First-principles data

Ti4CrTe2 [I4/mcm] was studied in r²SCAN, where its maximum magnetic moment on an individual atom equals 0.54 Bohr magnetons, its magnetisation μ0M equals 0.00 T, its magnitude of the spin polarization at the Fermi level equals 0.00 % and its FM stabilisation energy against the most favourable competing order equals -4 meV per magnetic atom.
Ca3Ga3Sn2O12 [Ia-3d] was studied in r²SCAN (remark: the magnetic order is undecided), where its maximum magnetic moment on an individual atom equals 0.08 Bohr magnetons, its magnetisation μ0M equals 0.05 T, its magnitude of the spin polarization at the Fermi level equals 94 % and its FM stabilisation energy against the most favourable competing order equals 3 meV per magnetic atom.
Within GGA-PBEsol, BaLa2O2 [I4/mmm] (remark: the magnetic order is undecided) is found to have a maximum magnetic moment on an individual atom of 0.24 Bohr magnetons, a magnetisation μ0M of 0.09 T and a magnitude of the spin polarization at the Fermi level of 2 %.
Fe5Al6 [I4/mmm] was studied in r²SCAN, where its maximum magnetic moment on an individual atom equals 2.23 Bohr magnetons, its magnetisation μ0M equals 0.00 T, its magnitude of the spin polarization at the Fermi level equals 0.00 % and its FM stabilisation energy against the most favourable competing order equals -62 meV per magnetic atom.
Within r2SCAN+U, epsilon-FeO(OH) is found to have a maximum magnetic moment on an individual atom of 3.91 Bohr magnetons, a magnetisation μ0M of 0.00 T and a FM stabilisation energy against the most favourable competing order of -192 meV per magnetic atom. In experiments on FeO(OH) (goethite, Pnma), the ordered moment is 3.8 μB (for Fe) and the saturation magnetisation is 0.0025 T (weak moment from uncompensated spins at vacancies).
Ba1 Sr1 [Cmmm, orthorhombic] was studied in r²SCAN, where its maximum magnetic moment on an individual atom equals 0.03 Bohr magnetons, its magnetisation μ0M equals 0.01 T, its magnitude of the spin polarization at the Fermi level equals 5 % and its FM stabilisation energy against the most favourable competing order equals 34 meV per magnetic atom.
Cu11 Mn13 O32 [R3, rhombohedral] was studied in r2SCAN+U, where its maximum magnetic moment on an individual atom equals 4.19 Bohr magnetons, its magnetisation μ0M equals 0.57 T and its FM stabilisation energy against the most favourable competing order equals -20 meV per magnetic atom.
Within r²SCAN, Ga3 Pu2 Zn1 [P6/mmm, hexagonal] is found to have a maximum magnetic moment on an individual atom of 5.18 Bohr magnetons, a magnetisation μ0M of 1.12 T, a magnitude of the spin polarization at the Fermi level of 64 % and a FM stabilisation energy against the most favourable competing order of 68 meV per magnetic atom.
pyrochlore Y2V2O7 was studied in r²SCAN, where its maximum magnetic moment on an individual atom equals 0.84 Bohr magnetons, its magnetisation μ0M equals 0.19 T, its magnitude of the spin polarization at the Fermi level equals 100 % and its FM stabilisation energy against the most favourable competing order equals 9 meV per magnetic atom.
Fe4 Mn3 O24 V6 [P-1, triclinic] was studied in r2SCAN+U+rVV10, where its maximum magnetic moment on an individual atom equals 4.12 Bohr magnetons, its magnetisation μ0M equals 0.00 T and its FM stabilisation energy against the most favourable competing order equals -27 meV per magnetic atom.
Within r²SCAN, Ba5 O13 V3 [P63/m, hexagonal] is found to have a maximum magnetic moment on an individual atom of 0.91 Bohr magnetons, a magnetisation μ0M of 0.00 T and a FM stabilisation energy against the most favourable competing order of -3 meV per magnetic atom.
Gd5 Te7 [C2/m, monoclinic] was studied in r²SCAN (remark: the magnetic order is undecided), where its maximum magnetic moment on an individual atom equals 7.06 Bohr magnetons, its magnetisation μ0M equals 0.21 T, its magnitude of the spin polarization at the Fermi level equals 4 % and its FM stabilisation energy against the most favourable competing order equals -8 meV per magnetic atom.
Co1 Cu3 Y4 [Pmm2, orthorhombic] was studied in r²SCAN (remark: the magnetic order is undecided), where its maximum magnetic moment on an individual atom equals 1.34 Bohr magnetons, its magnetisation μ0M equals 0.04 T, its magnitude of the spin polarization at the Fermi level equals 18 % and its FM stabilisation energy against the most favourable competing order equals 1 meV per magnetic atom.
Within r2SCAN+U, Mn2 O6 Pb1 [P-31m, trigonal] is found to have a maximum magnetic moment on an individual atom of 2.55 Bohr magnetons, a magnetisation μ0M of 0.00 T and a FM stabilisation energy against the most favourable competing order of -1 meV per magnetic atom.
CeSi [Pnma] was studied in r²SCAN (remark: the magnetic order is undecided), where its maximum magnetic moment on an individual atom equals 1.09 Bohr magnetons, its magnetisation μ0M equals 0.35 T, its magnitude of the spin polarization at the Fermi level equals 16 % and its FM stabilisation energy against the most favourable competing order equals -2 meV per magnetic atom. Measurements on CeSi (Pnma) find a saturation moment per atom of 0.875 μB (orthorhombic FeB-type, single crystal).
Ho3 Si4 Sm2 [P21/c, monoclinic] was studied in r²SCAN (remark: 4f moments left out; the magnetic order is undecided), where its maximum magnetic moment on an individual atom equals 0.09 Bohr magnetons, its magnetisation μ0M equals 0.05 T, its magnitude of the spin polarization at the Fermi level equals 13 % and its FM stabilisation energy against the most favourable competing order equals 3 meV per magnetic atom.